Calculated properties

[PET-OMat, Reuss's bound at 300 K, on a structure that the potential relaxed and DFT didn't] Mn₂BiO₅ (Pbam): K_0 = 114 GPa; vs expt.: bulk modulus = 138 GPa (synchrotron powder XRD in diamond anvil cell)
[r2SCAN, Reuss's bound at 300 K] LaB₆ (lanthanum hexaboride) (Pm3̄m): K_0 = 173 GPa; vs expt.: bulk modulus = 163.2 GPa (single crystal, 300 K, from measured elastic constants, sound velocity)
[PBE0] MnCuO₂ (C2/m): K_0 = 122 GPa; vs expt.: bulk modulus = 116 GPa (monoclinic distorted delafossite, powder, synchrotron XRD in diamond anvil cell)
[r2SCAN+rVV10] Bi2Ga4O9 (Pbam): K_0 = 108 GPa; vs expt.: bulk modulus = 102 GPa (synchrotron powder XRD in diamond anvil cell)
[r2SCANh] half-Heusler titanium cobalt antimonide: K_0 = 162 GPa
[RPBE] zinc-blende ZnSe (F-43m): K_0 = 50 GPa; vs expt.: bulk modulus = 60 GPa (cubic ZnS type, mean cation polyhedral modulus, equals crystal's by symmetry)
[DFT-r2SCAN] chalcopyrite zinc tin arsenide: K_0 = 62 GPa
[r2SCAN+D3] CuH (P63mc): K_0 = 127 GPa; vs expt.: bulk modulus = 72.5 GPa (298 K, DAC XRD compression)